DFT results

* orthorhombic GaFe2B2 (Cmmm), compare: mixture: RPBE GGA-RPBE atomic volume 9.53 Å^3/atom, RPBE formation energy -0.205 eV atom⁻¹, maximum local magnetic moment (RPBE) 1.41 μB
* rhombohedral Al5Nb2Zr2Mg (R-3m), compare: mixture: RPBE GGA-RPBE atomic volume 18.26 Å^3/atom, RPBE formation energy -0.356 eV atom⁻¹
* Pb2Sc5Zr2N6 (P63/mmc), compare: mixture: RPBE GGA-RPBE atomic volume 15.07 Å^3/atom, RPBE formation energy -1.343 eV atom⁻¹
* orthorhombic IrHfSc2 (Cmcm), compare: mixture: RPBE GGA-RPBE atomic volume 21.63 Å^3/atom, RPBE formation energy -0.524 eV atom⁻¹
* NiAs-type BaO (P63/mmc), compare: structure: RPBE GGA-RPBE atomic volume 21.73 Å^3/atom, RPBE formation energy -2.328 eV atom⁻¹ [experiment: BaO (Fm-3m): formation enthalpy = -548 kJ/mol (quoted experimental value)]
* MgZrAs2 (P63mc), compare: mixture: RPBE GGA-RPBE atomic volume 21.58 Å^3/atom, RPBE formation energy -0.783 eV atom⁻¹
* trigonal Al6PtPd2 (P-3m1), compare: elements: RPBE GGA-RPBE atomic volume 17.84 Å^3/atom, RPBE formation energy -0.690 eV atom⁻¹
* KTi4GeO2Te2 (P4/mmm), compare: mixture: RPBE GGA-RPBE atomic volume 20.78 Å^3/atom, RPBE formation energy -1.416 eV atom⁻¹
* orthorhombic MgB2C2 (Cmce), compare: elements: RPBE GGA-RPBE atomic volume 9.86 Å^3/atom, RPBE formation energy -0.134 eV atom⁻¹
* trigonal Al4Ag3Ta4C2 (P-3m1), compare: mixture: RPBE GGA-RPBE atomic volume 15.90 Å^3/atom, RPBE formation energy -0.333 eV atom⁻¹
* CsCl-type LiPd (Pm-3m), compare: elements: RPBE GGA-RPBE atomic volume 14.01 Å^3/atom, RPBE formation energy -0.415 eV atom⁻¹ [experiment: volume = 13.31 Å³/atom (diffraction)]
* hexagonal BeSrSi (P6_3/mmc), compare: mixture: RPBE GGA-RPBE atomic volume 22.17 Å^3/atom, RPBE formation energy -0.249 eV atom⁻¹
* tetragonal BiLaO (P4/nmm), compare: mixture: RPBE GGA-RPBE atomic volume 25.85 Å^3/atom, RPBE formation energy -2.109 eV atom⁻¹
* rhombohedral Au2Ta6C3 (R-3m), compare: mixture: RPBE GGA-RPBE atomic volume 14.95 Å^3/atom, RPBE formation energy -0.473 eV atom⁻¹
* tetragonal Sn5Ru8Ta3 (P4/mmm), compare: mixture: RPBE GGA-RPBE atomic volume 16.83 Å^3/atom, RPBE formation energy -0.193 eV atom⁻¹
* Gd2Ge2O7 (Fd-3m), compare: structure: RPBE GGA-RPBE atomic volume 12.03 Å^3/atom, RPBE formation energy -2.329 eV atom⁻¹, maximum local magnetic moment (RPBE) 6.76 μB [experiment: Gd2Ge2O7 (P1): volume = 13.02 Å³/atom (diffraction)]